First-principles data

crystal & space group & case & functional & remark & result & lab value \\
\hline
BaSe2O5 & C2/c, no. 15 & 2D slab, 1 layer thick & r2SCAN+D3(BJ) & - & energy of cleavage 0.36 J m⁻² & - \\
Cu2Ti3O8 & C2/m & neutral Ti vacancy (site 2 of 2), 26-atom cell, from the pure elements & r2SCAN+D3(BJ) & not the ground state; doubtful: it includes the strain energy of another functional's geometry & ΔEf 13.76 eV & - \\
scheelite ScVO4(001) surface & - & film thickness 13.2 Å & HSE06 hybrid DFT & - & theoretical electronic band gap 4.10 eV & bulk ScVO4 (I41/amd): optical gap = 3.49 eV (77 K, lowest band of the luminescence excitation spectrum) \\
Co3Si2(0001) surface & P-3m1, no. 164 & film thickness 9.3 Å & r2SCAN meta-GGA & - & theoretical electronic band gap 0.00 eV & - \\
TlSe-type InGaSe2(100) surface & - & film thickness 12.2 Å & HSE06 hybrid DFT & - & D(E) averaged from about 0.2 eV below to about 0.2 eV above EF 0.140 states/eV per atom & - \\
ZrSn2TiTe8 & C2/m & - & rev-vdW-DF2 & - & formation energy per atom -0.42 eV per atom & - \\
AgAuCl4 & C2/c, no. 15 & - & rVV10 & - & hole effective mass (harmonic mean over directions) 1.250 m_0 & - \\
NbPt3 & P21/m & - & rev-vdW-DF2 & - & D(E) averaged from about 0.4 eV below to about 0.4 eV above EF 0.534 states/eV per atom & - \\
Au8InSn2(001) surface & C2/m, no. 12 & film thickness 19.3 Å & vdW-DF & doubtful: it includes the strain energy of another functional's geometry & γ_surf 0.56 J m⁻² & - \\
ε-Ni3N & - & Co_Ni defect, 1/18 substitution & HSE06 hybrid DFT & - & ΔE_sub 0.86 eV & - \\
PtPdTe3S & - & 2D slab & DFT-LDA & - & D(E) averaged from about 0.4 eV below to about 0.4 eV above EF 0.473 states/eV per atom & - \\
MgMnBi2S4Cl2 & C2/m, no. 12 & - & HSE06 hybrid DFT & not the ground state & magnetization M 0.50 μ_B/atom & - \\
GdPd2Ga3 & P6/mmm, no. 191 & - & PET-OMat-S (machine-learned potential) & - & shear modulus (VRH average) 48.96 GPa; E_Hill 126.5 GPa; C11 153.3 GPa; C12 64.95 GPa; C13 69.42 GPa; C33 206.0 GPa & - \\
La2Pt3PdSn2(11-20) surface & P3m1, no. 156 & film thickness 9.2 Å & r2SCAN meta-GGA & - & electron work function 3.66 eV & - \\
Ti2Cu3Al3 & Pmmm & Hg substituting for Al (site 2 of 3), 1 in 12 & DFT (PBEsol) & - & ΔE_sub 1.14 eV & - \\
W3Si5C8 & Cm, no. 8 & Ga_Si defect (site 5 of 5), 1/10 substitution & vdW-DF2 & - & D(E) averaged from about 0.4 eV below to about 0.4 eV above EF 0.209 states/eV per atom & - \\